Simulation summary

| Formula | Symmetry | System | Functional | Remark | Result | experiment |
|---|---|---|---|---|---|---|
| NaLiTa2O6 | R32 | +1.5% uniaxial strain along [1-100] | PET-OMat-S (machine-learned potential) | - | energy relative to the unstrained cell 1.723 meV/atom; uniaxial stress, positive in tension 3.167 GPa | - |
| Ga3AlP2Sb2 | No. 156 | - | PET-MAD-S 1.6 (machine-learned potential) | - | shear modulus (Hill average) 36.72 GPa; Young's modulus (Hill average) 92.21 GPa; elastic constant C11 113.0 GPa; elastic constant C12 41.09 GPa; elastic constant C13 29.62 GPa; elastic constant C33 140.1 GPa | - |
| TiNbC2 | P4/mmm | +3% biaxial strain in the (001) plane | r²SCAN | - | density of states within about 0.2 eV of the Fermi level 0.321 states/eV per atom; mean Fermi velocity 6.626 10⁵ m/s | - |
| LiHZnP2O7 | P-1 | - | MACE-MPA-0 (machine-learned potential) | without LO-TO splitting | top optical phonon 1628 cm-1 | - |
| Pd2Si | No. 62 | - | PBE | - | volume 14.6 Å³/atom | Pd2Si (P-62m): volume = 13.94 Å³/atom (diffraction) |
| TaNbCo4 | P-6m2 | +1.6% biaxial strain in the (0001) plane | PBE | - | calculated band gap 0.00 eV | - |
| SrMn2As2 | No. 164 | (0001) in-plane biaxial strain of +0.8% | PBE | - | strain normal to the (0001) plane -0.407 % | - |
| Ge3Si3N8 | No. 143 | (11-20) in-plane biaxial strain of +3% | PBEsol | - | mean electron mass 0.36 m_e | - |
| Li2Mn2B2O7 | No. 11 | - | PBE+U | - | lattice constant a 4.701 Å; lattice constant b 12.19 Å; lattice constant c 5.053 Å; β of the conventional cell 111.5 ° | - |
| Si3Ge7 | R3m | - | rev-vdW-DF2 | - | mean electron mass 0.03 m_e | - |
| MnCoNi4Al4 | P4mm | +2% biaxial strain in the (001) plane | PBE | - | density of states within about 0.2 eV of the Fermi level 0.532 states/eV per atom; spin polarisation near the Fermi level -2.81 %; largest spin moment on one atom 3.274 μB; energy relative to the unstrained cell 5.337 meV/atom; mean in-plane stress, positive in tension 3.253 GPa | - |
| Bi4O3Se3 | No. 5 | - | r2SCAN+D3(BJ)-ATM | - | energy of formation -0.72 eV/atom | - |